{"compound": "NiPdIr2Si4", "space_group": "No. 6", "method": "PBE", "cell parameter a [Å]": 5.456, "cell parameter along the b axis [Å]": 3.417, "unit cell dimension c [Å]": 6.066, "density [g/cm³]": 9.720, "mean nearest-neighbour distance [Å]": 2.395, "average distance from Pd to its 10 nearest neighbors [Å]": 2.646}
{"compound": "Si5C", "space_group": "No. 44", "system": "(1 0 0) slab, 3.5 Å film", "method": "PBE", "remark": "doubtful: it includes the strain energy of another functional's geometry", "surface energy σ [J/m^2]": 1.0}
{"compound": "L12 Ni3Fe", "space_group": "Pm-3m", "system": "(111) surface, 8.2 Å film", "method": "PBE", "density of states within about 0.2 eV of the Fermi energy [states/eV per atom]": 0.873, "max. atomic spin moment m_s [μB]": 2.954}
{"compound": "AlGa2PAs2", "space_group": "No. 8", "system": "(0 1 0) slab, 7.9 Å film", "method": "PBEsol+D3(BJ)", "ionization potential [eV]": 5.3}
{"compound": "GaIn3S4", "space_group": "No. 8", "system": "two-dimensional structure, 1 layer", "method": "LDA", "remark": "doubtful", "ionization potential [eV]": 6.5}
{"compound": "Ti2SO", "space_group": "No. 44", "system": "neutral V_S defect, 32-atom cell", "method": "PBEsol", "average outward movement of the atoms coordinating the defect site [Å]": -0.077, "max. displacement of host atoms [Å]": 0.156}
{"compound": "Li3Ga2", "space_group": "R-3m", "system": "(0001) surface, 13.8 Å film", "method": "r2SCAN", "distance between the top and bottom atomic planes of the slab [Å]": 12.49}
{"compound": "ZrGeSi", "space_group": "No. 43", "system": "(0 1 0) slab, 6.8 Å film", "method": "PBE", "mean nearest-neighbour distance [Å]": 2.637, "distance between the top and bottom atomic planes of the slab [Å]": 4.595, "shortest interatomic distance [Å]": 2.551}
{"compound": "α-Sn", "space_group": "Fd-3m", "experiment": "volume 34.19 Å³/atom (diffraction)", "method": "AM05", "volume [Å3/atom]": 36}
{"compound": "NbTaLiNaO6", "space_group": "No. 146", "method": "PBEsol", "direction-averaged hole mass m_h (harmonic mean) [m_0]": 2.748, "E_mix (ref. Li2TaNbO6 and Na2TaNbO6, both R3) [meV per atom]": 17.36}
{"compound": "YSb", "system": "(001) film, about 9 Å thick, with Lu for the outermost Y", "method": "r2SCAN", "workfunction [eV]": 4.0}
{"compound": "WMoSi4", "space_group": "Cmmm", "system": "(100) surface, 9.1 Å film", "method": "PBE", "density of states within about 0.2 eV of the Fermi energy [states/eV per atom]": 0.451}
{"compound": "SnBiSbTe4", "space_group": "R3m", "method": "optB88-vdW", "remark": "doubtful: the gap is so narrow that the bands may be inverted", "CBM effective mass [m_0]": 0.11}
{"compound": "AlInSc3N5", "space_group": "No. 44", "system": "(0 1 0) slab, 6.7 Å film", "method": "r2SCAN", "ionization potential [eV]": 4.1}
{"compound": "WMoN2", "space_group": "P63/mmc", "system": "neutral W vacancy, under +0.75% of biaxial strain in the (0001) plane (on the ordered crystal's own axes), 32-atom cell, from the pure elements", "method": "AM05", "remark": "doubtful: it includes the strain energy of another functional's geometry", "E_form [eV]": -0.2}
{"compound": "carbon", "space_group": "No. 166", "system": "two-dimensional structure, 1 layer", "experiment": "C (graphene, P63/mmc): work function 4.5 eV (monolayer, UPS)", "method": "LDA", "remark": "doubtful", "workfunction [eV]": 4.6}
{"compound": "Ni2SrGe2", "space_group": "No. 139", "system": "(1 0 1) slab, 3.8 Å film", "method": "optB88-vdW", "remark": "doubtful: it includes the strain energy of another functional's geometry", "surface energy σ [J/m^2]": 1.1}
{"compound": "silica", "space_group": "No. 1", "system": "neutral V_O defect (site 4 of 8), 24-atom cell", "experiment": "undoped SiO2 (phase not stated): band gap 8.95 eV", "method": "r2SCAN", "calculated largest energy gap near the Fermi level [eV]": 5.448, "calculated gap between the highest occupied and lowest unoccupied levels [eV]": 5.448}
{"compound": "rock-salt SrO", "space_group": "Fm-3m", "system": "neutral H interstitial, 32-atom cell", "method": "PBE", "net magnetic moment of the simulation cell (spin only) [μB]": 0.998, "max. atomic spin moment m_s [μB]": 0.065}
{"compound": "1T-Sc2CCl2", "space_group": "P-3m1", "method": "HSEsol", "calculated bandgap energy [eV]": 1.6}
{"compound": "Li18Si3Ge5", "space_group": "No. 156", "method": "r2SCAN", "remark": "doubtful: it includes the strain energy of another functional's geometry", "E_form [eV/atom]": -0.3}
{"compound": "SrBaH3NO6", "space_group": "No. 174", "method": "PBE+D3(BJ)", "volume [Å3/atom]": 12}
{"compound": "AlGaSb2", "space_group": "No. 160", "system": "(11-20) slab, 6.6 Å film", "method": "PBE", "electron affinity [eV]": 4.7}
{"compound": "TiIrSi2", "space_group": "P21/m", "system": "(001) surface, 18.1 Å film", "method": "r2SCAN", "workfunction [eV]": 5.0}